Crystal, Symmetry, Case, Method, Result, experiment
Cd6TeS3Se2, "Cm, monoclinic", "neutral Cd-site vacancy (V_{Cd}) (site 6 of 6), 36-atom cell", HSE03, calculated widest gap near the Fermi level 1.225 eV; calculated gap between filled and empty levels 0.000 eV; largest spin moment on one atom 0.234 μB, -
ordered Mg0.5Zn0.5O, "P3m1, trigonal", "N replacing O (N_{O}) (next to 3 Mg and 1 Zn), 1 in 16", PBE0, calculated widest gap near the Fermi level 2.133 eV; calculated gap between filled and empty levels 0.000 eV; net spin moment of the cell 1 μB; largest spin moment on one atom 0.565 μB, "Mg0.5Zn0.5O (alloy, P63mc): band gap 4.5 eV (film)"
ordered Sn0.2Si0.8C, "Cm, monoclinic", "neutral C-site vacancy (V_{C}) (site 1 of 5), 30-atom cell", DFT (r2SCAN), calculated widest gap near the Fermi level 0.745 eV; calculated gap between filled and empty levels 0.000 eV, -
CdHgZnTe3, "P3m1, trigonal", "neutral antisite Hg on the Te sublattice (Hg_{Te}) (next to 3 Hg and 1 Zn), under -2.4% of biaxial strain in the (0001) plane (on the ordered crystal's own axes), 24-atom cell", HSE06@PBE, calculated widest gap near the Fermi level 0.822 eV; calculated gap between filled and empty levels 0.822 eV, -
PbAl2SnO6, "R3, rhombohedral", "P replacing O (P_{O}) (site 1 of 2), 8.33% P", HSE06@PBE, calculated widest gap near the Fermi level 0.812 eV; calculated gap between filled and empty levels 0.812 eV; net spin moment of the cell 0.996 μB; largest spin moment on one atom 0.238 μB, -
Cd4S3Te, P3m1, "Sb substituting for S (site 2 of 3), 1 in 12", hybrid DFT (HSE06), calculated widest gap near the Fermi level 0.850 eV; calculated gap between filled and empty levels 0.000 eV, -
ordered InP0.5As0.5, "P3m1, trigonal", -, PBE+D3(BJ), calculated widest gap near the Fermi level 0.232 eV; calculated gap between filled and empty levels 0.232 eV, -
ordered Cd0.5Zn0.5S, "R3m, rhombohedral", "neutral S-site vacancy (V_{S}) (next to 4 Zn), 32-atom cell", HSE06@PBE, calculated widest gap near the Fermi level 2.004 eV; calculated gap between filled and empty levels 2.004 eV, -
Al4Ga3P5As2, "R3m, rhombohedral", -, DFT (PBEsol), calculated widest gap near the Fermi level 0.830 eV; calculated gap between filled and empty levels 0.830 eV, -
InGaAl2Sb4, "I-42m, tetragonal", "neutral antisite Ga on the Al sublattice (Ga_{Al}), 32-atom cell", PBE0, calculated widest gap near the Fermi level 2.033 eV; calculated gap between filled and empty levels 2.033 eV, -
H2CdO2, "P-3m1, trigonal", -, hybrid DFT (HSE06), calculated widest gap near the Fermi level 3.415 eV; calculated gap between filled and empty levels 3.415 eV, "H2CdO2 (P-3m1): band gap 4.45 eV (nanostructure, 40 nm, optical absorption)"
YScInN3, P3m1, "neutral Sc vacancy (site 2 of 2), 36-atom cell", hybrid DFT (HSE06), calculated widest gap near the Fermi level 2.123 eV; calculated gap between filled and empty levels 0.000 eV; largest spin moment on one atom 0.372 μB, -
Zn2SiGeAs4, "I-4, tetragonal", "In replacing Si (In_{Si}), 1 in 4", DFT (PBE), calculated widest gap near the Fermi level 0.225 eV; calculated gap between filled and empty levels 0.000 eV, -
Sc2InN3, "P-3m1, trigonal", "neutral In-site vacancy (V_{In}), 24-atom cell", DFT (PBE), calculated widest gap near the Fermi level 1.354 eV; calculated gap between filled and empty levels 0.000 eV, -
Zn3CdSn2O8, "Pm, monoclinic", -, DFT (PBEsol), calculated widest gap near the Fermi level 0.708 eV; calculated gap between filled and empty levels 0.708 eV, -
Cu2ClBr, P213, -, B3LYP, calculated widest gap near the Fermi level 2.413 eV; calculated gap between filled and empty levels 2.413 eV, -